Crystal & Symmetry & Case & Method & Remark & Top optical phonon [cm-1] & measured \\
\hline
wurtzite gallium(III) arsenide & - & +1.2% axial strain in the [0001] direction & MACE-MPA-0 (machine-learned potential) & without LO-TO splitting & 244 & GaAs (P63mc): highest zone-centre phonon 267 cm⁻¹ (nanostructure, Raman scattering at room temperature) \\
yttrium orthotantalate & P$\bar{4}$m2 & - & GGA-PBE & without LO-TO splitting & 641 & YTaO4 (M fergusonite (monoclinic)): highest zone-centre phonon 825 cm⁻¹ (Raman-active modes only, Raman spectroscopy) \\